DFT results

formula; symmetry; system; experiment; functional; cell volume per atom [A^3/atom]
Cs₂PtF₅; P4/mmm; -; -; GGA-PBEsol; 22
KScIn₂Br₆; R3; ordered R3 structure with 100% unlike-atom pairs; -; r2SCAN meta-GGA; 36
InBSbAs; Pmm2; -; -; GGA-PBEsol; 23
Co₃In₂B₂; Cmmm; -; -; GGA-PBEsol; 11
RuIrNi₃Al₅; P4mm; biaxially strained by +1% in the (001) plane; -; r2SCAN meta-GGA; 13
Ba₃SrGe₂O₈; Amm2; -; -; PET-OMat-S (machine-learned potential); 15
CaInVF₆; P312; -; -; HSE06 hybrid DFT; 18
Tl₄IrS₄; C2/m; -; -; MACE-MPA-0 (machine-learned potential); 25
C₆H₁₄N₂; P2₁/c; -; volume = 8.18 Å³/atom (220 K, diffraction); rVV10; 7
InAl₂As₃; Imm2; uniaxial strain ε = +2% along [001]; -; GGA-PBEsol; 25
Fr₂NiF₆; Fm3̄m; -; -; GGA-PBEsol; 20
InSb; Cmcm; -; InSb (F-43m): volume = 33.98 Å³/atom (diffraction); GGA-PBEsol; 27
Si7C5Ge2; R3m; at 4 GPa; -; DFT-LDA; 12
SrSnTeO6; P312; -; -; MACE-MPA-0 (machine-learned potential); 15
chalcopyrite CuBSe₂; -; -; -; GGA-PBEsol; 17
HfZr₂S₅Te; P1; -; -; CHGNet 0.3.0+D3(BJ) (machine-learned potential); 23
HfTi₂Ga₄; Immm; P = 8 GPa; -; HISS; 15
CsKNaYCl₆; F4̄3m; -; -; PET-OMAD-S (machine-learned potential); 30
Ni₂CuSn₄; R3̄m; -; -; r2SCAN meta-GGA; 19
YAg₂Zn; C2/c; -; -; PET-OMat-S (machine-learned potential); 20
BaGeBi2; Cmcm; -; -; GGA-PBEsol; 31
Ta₄Rh₄As₃P; Pm; -; -; r2SCAN meta-GGA; 15
SrEu₃Mg₄; P4/mmm; -; -; PET-OMat-S (machine-learned potential); 33
PtNi₃; I4/mmm; -; -; HSE06 hybrid DFT; 12